Computed values

formula; space group; case; experimental value; method; remark; net moment [μB per atom]
MnGe (manganese monogermanide); P213; -; saturation moment per atom 1 μB (cubic B20 (FeSi type), ceramic, high-field magnetisation); r2SCAN; -; 1.3
CrAu3; Pm-3m; +1% equibiaxial strain in (001); -; HSE06; -; 1.2
UO2Br; Cmcm; +1.6% uniaxial strain parallel to [100]; -; r²SCAN+D3(BJ); -; 0.2
K2CuC2O6; Fdd2; at 9 gigapascals; -; r²SCAN+D3(BJ); -; 0.1
Fe5PtZnNi3; P4mm; -; -; N12; -; 1.4
Zr2Fe3Co; P63/mmc; -; -; N12; -; 0.7
Fe2IrZn; Cmmm; moments aligned ↑↑↓; -; HSE06; -; 0.6
AgNi2IO6; R3; +2% biaxial strain in the (0001) plane; -; vdW-DF-cx; not the ground state; 0.4
CrSiO3; Pmma; moments aligned ↑↑↓; -; LDA; doubtful: it relaxed to a cell whose proportions differ from the given one's by over 8%; 0.3
FeI3 (iron(III) iodide); P63/mcm; cell parameters taken from RuI3; -; rMS-RPBEl; -; 1.2
CrCo5; Amm2; -; -; PBEsol; doubtful; 0.7
MnFe2Ni; P4/mmm; +0.8% equibiaxial strain in (001); -; r2SCAN; -; 2.5
cubic titanium trifluoride; -; -; -; LDA+U; -; 0.2
Sr2LuFeO6; Fm-3m; -1% equibiaxial strain in (001); -; r2SCAN; not the ground state; 0.3
CoPtPdNi; P2/m; -; -; r²SCAN+rVV10; -; 0.9
HfZrIr2Co2In2; P-4m2; -; -; HSE03; -; 0.3
Fe4Ga3Ge; P4/mmm; -; -; HSE06; doubtful: it relaxed to a cell whose proportions differ from the given one's by over 8%; 0.8
Ni4S; I-42m; cell parameters taken from Pd4S; -; PBEsol; -; 0.3
Hf3VCo4; P4/mmm; -; -; PBEsol; -; 0.5
CsScCuF6; P312; -; -; PBEsol; -; 0.1
CuSiO3; Pmma; -; -; PBEsol+D3(BJ); not the ground state; 0.2
KUCuS3; Cmcm; -; -; r2SCAN; -; 0.3
CrPdP; P-62m; spins parallel; -; rVV10; -; 1.0
Mn3FeHg2Al2; Fmmm; on the lattice of Mn3FeZn2Al2; -; HSE06; -; 1.8